## VNbSi (Pnma)
DFT-r2SCAN results
second-order elastic constant C44: 147 GPa
second-order elastic constant C55: 115 GPa
second-order elastic constant C66: 173 GPa

## PdMnSrAs₂ (I4̄m2)
DFT-r2SCAN results
plasma frequency: 2.79 eV
RMS Fermi velocity: 4.01 ×10⁵ m/s
interconnect figure of merit ρλ: 27.1 ×10⁻¹⁶ Ω m²
minimum unscreened plasma frequency: 1.58 eV
largest intraband plasma frequency: 3.23 eV
best-axis ρλ: 20.6 ×10⁻¹⁶ Ω m²

## ZnScGe₂ (I4/mmm)
DFT-r2SCAN results
Sc 3d PDOS at E_F (states/eV/Sc atom): 0.35
Zn 3d PDOS at E_F (states/eV/Zn atom): 0.012
Ge 4s PDOS at E_F (states/eV/Ge atom): 0.037
Ge 4p PDOS at E_F (states/eV/Ge atom): 0.32

## YBr₂Cl (C2/m)
r2SCAN+rVV10 results
energy above hull (E_hull): 13 meV atom⁻¹
cohesive energy: 4.46 eV per atom
crystallographic density D_x: 3.54 g/cm^3

## HoI₂Br (C2/m)
r2SCAN+rVV10 results
ΔE_f: -1.77 eV per atom

## RbKCdI4 (P21/m)
r2SCAN+rVV10 results
mean atoms-in-molecules (AIM) basin volume for Rb: 30.8 Å³
mean atoms-in-molecules (AIM) basin volume for K: 23.5 Å³
mean atoms-in-molecules (AIM) basin volume for Cd: 22.3 Å³
mean atoms-in-molecules (AIM) basin volume for I: 56.5 Å³

## C₃H₁₀N₁₀O (P1̄)
r2SCAN+rVV10 results
average volume per atom: 8.5 A^3/atom
measured: volume 9.24 Å³/atom (diffraction)

## NpOCl (R3̄m)
r2SCAN+rVV10 results
magnitude of m_s(Np) with SOC: 3.16 μB

## AlHfIr₂ (P4/mmm)
DFT-r2SCAN results
interband ε_2 averaged over 800–2500 nm: 13

## AlMn₂V₃ (P4mm)
DFT-r2SCAN results
mean atoms-in-molecules (AIM) basin volume for V: 12.4 Å³
mean atoms-in-molecules (AIM) basin volume for Mn: 15.3 Å³
mean atoms-in-molecules (AIM) basin volume for Al: 13.4 Å³

## LaHPo (P6̄m2)
DFT-r2SCAN results
computed lowest direct energy gap with spin–orbit effects: 1.69 eV

## RbBiS₂O₈ (R3̄)
r2SCAN shifted to the HSE06 gap results
refractive index in the long-wavelength limit: 1.72
high-frequency relative permittivity: 2.96
refractive index at 589 nm: 1.74
optical birefringence (λ → ∞): 0.017
double refraction for 589 nm light: 0.019
Abbe no.: 41

## LaScMg2 (Fm-3m)
DFT-r2SCAN results
remark: metallic, and in good metals electrons carry most of the heat
ratio of bulk modulus to shear modulus: 1.63
speed of sound (longitudinal): 4.60 km s⁻¹
transverse wave speed c_T: 2.67 km s⁻¹
average elastic wave velocity v_m: 2.97 km s⁻¹
Debye characteristic temperature: 293 K
minimum lattice thermal conductivity: 0.61 W/m·K

## Mn₂Cr₃V (Cm)
DFT-r2SCAN results
second-order elastic constant C11: 162 GPa
second-order elastic constant C12: 44.8 GPa
second-order elastic constant C13: 45.1 GPa
second-order elastic constant C22: 190 GPa
second-order elastic constant C23: 16.2 GPa
second-order elastic constant C33: 192 GPa

## BaPuO4(OH)·H2O (P-1)
r2SCAN+U results
average QTAIM charge of Ba: 1.69 e
average QTAIM charge of Pu: 2.79 e
average QTAIM charge of O: -1.05 e
average QTAIM charge of H: 0.61 e

## Sc4B3C4 (Cmmm)
DFT-r2SCAN results
Sc 3d orbital occupancy per atom: 1.7
barycentre of the filled part of the Sc 3d band referenced to the Fermi energy: -3.02 eV
B 2p orbital occupancy per atom: 2.4
C 2p orbital occupancy per atom: 3.4
barycentre of the filled part of the C 2p band referenced to the Fermi energy: -3.20 eV